{"formula": "BiGaO4", "sg": "P3121", "case": "(0001) in-plane biaxial strain of +3%, no out-of-plane cell relaxation", "xc": "r2SCAN", "calculated E_gap [eV]": 1.35}
{"formula": "ordered Ga0.25Al0.75N", "sg": "Cm", "case": "(001) in-plane biaxial strain of +1%, no out-of-plane cell relaxation", "xc": "r2SCAN", "harmonic mean of the directional hole effective masses [m0]": 0.709}
{"formula": "diaspore (HAlO2)", "sg": "Pnma", "xc": "HSE06", "calculated E_gap [eV]": 7.35}
{"formula": "TaW", "sg": "Cmmm", "case": "-1.5% uniaxial strain along [100]", "xc": "RPBE", "density of electronic states g(E) within roughly 0.2 eV on either side of the Fermi level [states/eV per atom]": 0.756, "average electron speed at the Fermi level [10⁵ m/s]": 6.300, "ΔE vs. the undeformed cell [meV per atom]": 2.357, "stress along the uniaxial loading direction (positive for tension) [GPa]": -3.236}
{"formula": "ordered Hf0.5Zr0.25Ti0.25O2", "sg": "Pm", "case": "uniaxially strained by -0.8% along [010]", "xc": "PET-MAD-S 1.6 (machine-learned potential)", "ΔE vs. the undeformed cell [meV per atom]": 0.482, "stress along the uniaxial loading direction (positive for tension) [GPa]": -1.699}
{"formula": "V6CoNi", "sg": "Pm-3", "case": "+3% uniaxial strain along [001], other dimensions held", "xc": "PBE", "density of electronic states g(E) within roughly 0.2 eV on either side of the Fermi level [states/eV per atom]": 1.069}
{"formula": "ZnSiBi2", "sg": "P3m1", "xc": "PET-MAD-S 1.6 (machine-learned potential)", "remark": "without LO-TO splitting", "highest Γ-point phonon frequency [cm^-1]": 332}
{"formula": "Bi2RuFeO6", "sg": "R3", "case": "+2% biaxial strain in the (0001) plane", "xc": "MACE-MPA-0 (machine-learned potential)", "avg. in-plane stress (+ = tension) [GPa]": 2.309}
{"formula": "RuSrO3", "sg": "Imma", "case": "(001) in-plane biaxial strain of +1.5%", "xc": "PBE", "calculated E_gap [eV]": 0.00, "experiment": "unstrained RuSrO3 (Pnma): band gap = 0 eV (a metal, no gap)"}
{"formula": "In2CdGeO4", "sg": "P-3m1", "xc": "r2SCAN+rVV10", "average volume per atom [Å^3/atom]": 15.0}
{"formula": "CoIr2PtSi4", "sg": "Pm", "xc": "PBEsol", "density of electronic states g(E) within roughly 0.2 eV on either side of the Fermi level [states/eV per atom]": 0.265}
{"formula": "ordered GeS0.2Se0.2Te0.6", "sg": "Cm", "xc": "HSEsol", "calculated E_gap [eV]": 0.89}